Formula; Space group; Case; Functional; Result; experiment
Sn5S2SeTe2; C2/m; -; DFT (r2SCAN); "a-axis lattice constant 14.26 Å; unit-cell parameter b 4.298 Å; c 10.49 Å; theoretical density 5.870 g/cm³; average nearest-neighbor distance ⟨dNN⟩ 2.953 Å; interaxial angle β in the conventional cell 119.2 deg"; -
V5Ir; Cmmm; at 4 GPa; DFT (r2SCAN); "a-axis lattice constant 4.278 Å; unit-cell parameter b 12.46 Å; c 2.942 Å; theoretical density 9.463 g/cm³; average nearest-neighbor distance ⟨dNN⟩ 2.529 Å; distance from iridium to the closest atom in its first coordination shell 2.588 Å"; -
Ge2SeTe; Pmn21; -; r2SCAN+rVV10; "a-axis lattice constant 3.971 Å; unit-cell parameter b 11.31 Å; c 4.640 Å; theoretical density 5.606 g/cm³; average nearest-neighbor distance ⟨dNN⟩ 2.640 Å"; -
hafnium molybdenum selenide (HfMo2Se8); P-3m1; -; r2SCAN+D3(BJ); "a-axis lattice constant 7.530 Å; c 6.342 Å; theoretical density 5.343 g/cm³; average nearest-neighbor distance ⟨dNN⟩ 2.323 Å"; -
KClF6; R-3m; -0.8% equibiaxial strain in (11-20); hybrid DFT (HSE06); "a-axis lattice constant 5.401 Å; c 14.75 Å; theoretical density 2.502 g/cm³; average nearest-neighbor distance ⟨dNN⟩ 1.930 Å; distance from potassium to the closest atom in its first coordination shell 3.051 Å; maximum first-shell K–neighbour separation r_max 3.085 Å"; -
Mg2GeO4; I-42d; -1.5% biaxial strain in the (001) plane; hybrid DFT (HSE06); "a-axis lattice constant 6.997 Å; c 6.843 Å; theoretical density 3.672 g/cm³; average nearest-neighbor distance ⟨dNN⟩ 1.813 Å; distance from germanium to the closest atom in its first coordination shell 1.753 Å; maximum first-shell Ge–neighbour separation r_max 1.753 Å"; unstrained Mg2GeO4 (olivine, Pnma): density 4.029 g/cm³ (single crystal, 298 K)
As4SnS8; F-43m; pressurized to 4.5 GPa; DFT (r2SCAN); "a-axis lattice constant 10.42 Å; theoretical density 3.963 g/cm³; average nearest-neighbor distance ⟨dNN⟩ 2.401 Å; ⟨d⟩ from the Sn site to its 4 NNs 2.360 Å"; -
Rb3VCO8; Cm; -; hybrid DFT (HSE06); "a-axis lattice constant 9.345 Å; unit-cell parameter b 9.682 Å; c 5.905 Å; theoretical density 3.335 g/cm³; average nearest-neighbor distance ⟨dNN⟩ 1.746 Å; interaxial angle β in the conventional cell 123.5 deg"; -
K3SbO4; P-43n; -; hybrid DFT (HSE06); "a-axis lattice constant 6.945 Å; theoretical density 3.005 g/cm³; average nearest-neighbor distance ⟨dNN⟩ 2.192 Å; distance from potassium to the closest atom in its first coordination shell 2.698 Å; maximum first-shell K–neighbour separation r_max 2.698 Å"; -
Pt7In3 intermetallic; C2/m; under uniaxial strain of +1.6% in the [010] direction; DFT (r2SCAN); "a-axis lattice constant 14.47 Å; unit-cell parameter b 4.147 Å; c 5.695 Å; theoretical density 17.09 g/cm³; average nearest-neighbor distance ⟨dNN⟩ 2.791 Å; distance from indium to the closest atom in its first coordination shell 2.744 Å"; -
TiIrRhGa intermetallic; I-4m2; -; DFT (r2SCAN); "a-axis lattice constant 4.090 Å; c 6.777 Å; theoretical density 12.09 g/cm³; average nearest-neighbor distance ⟨dNN⟩ 2.656 Å"; -
C16H28CuN2O2; C2/c; -; HSE06+D3; "a-axis lattice constant 10.94 Å; unit-cell parameter b 9.756 Å; c 16.02 Å; theoretical density 1.344 g/cm³; average nearest-neighbor distance ⟨dNN⟩ 1.140 Å; interaxial angle β in the conventional cell 95.94 deg"; -
RuRh4Ni5 intermetallic; P3m1; +1.5% equibiaxial strain in (0001); DFT (r2SCAN); "a-axis lattice constant 2.674 Å; c 20.39 Å; theoretical density 10.60 g/cm³; average nearest-neighbor distance ⟨dNN⟩ 2.528 Å; distance from ruthenium to the closest atom in its first coordination shell 2.513 Å; maximum first-shell Ru–neighbour separation r_max 2.674 Å"; -
FeCo3Pt2Ni2; P-4m2; at 4 GPa; DFT-PBEsol; "a-axis lattice constant 3.611 Å; c 7.143 Å; theoretical density 13.19 g/cm³; average nearest-neighbor distance ⟨dNN⟩ 2.530 Å; ⟨d⟩ from the Fe site to its 12 NNs 2.552 Å"; -
C16H4I4N4; P-1; pressurized to 1.5 GPa; r2SCAN+D3(BJ); "a-axis lattice constant 5.764 Å; unit-cell parameter b 6.348 Å; c 11.14 Å; theoretical density 3.265 g/cm³; average nearest-neighbor distance ⟨dNN⟩ 1.371 Å"; -
C2H3N; P21/c; pressurized to 6 GPa; r2SCAN+D3(BJ); "a-axis lattice constant 3.494 Å; unit-cell parameter b 7.424 Å; c 7.081 Å; theoretical density 1.493 g/cm³; average nearest-neighbor distance ⟨dNN⟩ 1.108 Å; distance from carbon to the closest atom in its first coordination shell 1.085 Å"; C2H3N (P21/c): a = 4.102, b = 8.244, c = 7.97 Å (single crystal, 201 K, single-crystal X-ray diffraction, on the paper's own axes)